At the HSE06@PBE level, a free-standing 2D crystal of Cl4F2Zr3 (uniaxial strain εyy = +1.5%, y in-plane and ⊥ shortest lattice vector) shows a calculated band gap of 1.68 eV. According to HSE06@PBE, tetragonal Cl5Tl3Zn [I4/mcm, No. 140] has a calculated band gap of 3.96 eV. According to HSE06@PBE, cubic Be4O7Te [F-43m, No. 216] ((111)-plane biaxial strain: -1.5%, cell clamped out of plane) has a calculated band gap of 3.54 eV. According to vdW-DF-C09, rhombohedral ordered CdS0.2Te0.8 [R3m, No. 160] (under uniaxial strain of +1.6% in the [11-20] direction) has a calculated band gap of 0.29 eV. According to revTPSS, orthorhombic Au3Ga3Sb2 [Pmm2, No. 25] has a calculated band gap of 0.00 eV. According to DFT-PBEsol, orthorhombic HfSi6Ta2 [C222, No. 21] has a calculated band gap of 0.00 eV. At the DFT-PBEsol level, trigonal Au2Li [P-3m1, No. 164] (ε_biax = +2.4% in the (0001) plane) shows a calculated band gap of 0.00 eV. At the DFT-PBEsol level, orthorhombic BaO6SnZr2 [Pmm2, No. 25] shows a calculated band gap of 2.77 eV. At the DFT-HSE06 level, trigonal CeO3Sr [P3m1, No. 156] ((0001)-plane biaxial strain: -4.5%, cell clamped out of plane) shows a calculated band gap of 3.75 eV. According to DFT-r2SCAN, a free-standing 2D crystal of FeS (uniaxial strain of +1.5% in the sheet plane, transverse to the shortest primitive vector, no Poisson relaxation) has a calculated band gap of 0.00 eV. At the DFT-PBE level, wurtzite CdS [P63mc, No. 186] shows a calculated band gap of 1.07 eV. Experiment gives it a band gap of 2.4 eV (295 K). At the DFT-PBE level, rhombohedral ordered InP0.5Sb0.5 [R3m, No. 160] shows a calculated band gap of 0.00 eV. According to PW91, orthorhombic Co3Mo2Ni3 [Pmmm, No. 47] has a calculated band gap of 0.00 eV. At the r²SCAN+rVV10 level, WTiS3Se [P3m1] (at 3 GPa) shows a calculated band gap of 0.00 eV. At the PBE+D3(BJ) level, trigonal Be2IP [P3m1, No. 156] (at the lattice parameters of Be2AsI) shows a calculated band gap of 1.67 eV. According to HSE06@PBE, tetragonal O5Ta2 [I4/mmm, No. 139] has a calculated band gap of 3.47 eV. Experimentally, O5Ta2 (phase not stated) has a band gap of 4.0 eV. At the DFT-PBE level, InGa2AlAs4 [Pm] (+1.6% uniaxial strain along [010]) shows a calculated band gap of 0.52 eV. At the DFT-PBEsol level, cubic Fe [Im-3m, No. 229] ((001)-plane biaxial strain: +1.6%, cell clamped out of plane) shows a calculated band gap of 0.00 eV. As measured, unstrained Fe (Im-3m) has a band gap of 0 eV (a metal, no gap). At the GW (G₀W₀@LDA) level, portlandite (CaH2O2) shows a calculated band gap of 6.96 eV. According to PBE0@PBE, orthorhombic O4SbTa [Pmn21, No. 31] has a calculated band gap of 3.96 eV. In the lab, O4SbTa (Pna21) shows a band gap of 3.7 eV (powder, diffuse reflectance). According to r²SCAN+D4, orthorhombic ordered Cd0.25Mg0.75S0.5Se0.5 [Cmm2, No. 35] (ε_biax = -0.75% in the (001) plane) has a calculated band gap of 2.78 eV. According to PBE+SOC, monoclinic IrSi2Ti [P21/m, No. 11] has a calculated band gap of 0.00 eV. At the DFT-PBE level, L12 Al3Li (under uniaxial strain of +0.75% in the [111] direction) shows a calculated band gap of 0.00 eV. According to GW (G₀W₀@LDA), HfPtS4 [P2/m] (+2% biaxial strain in the (100) plane) has a calculated band gap of 1.22 eV.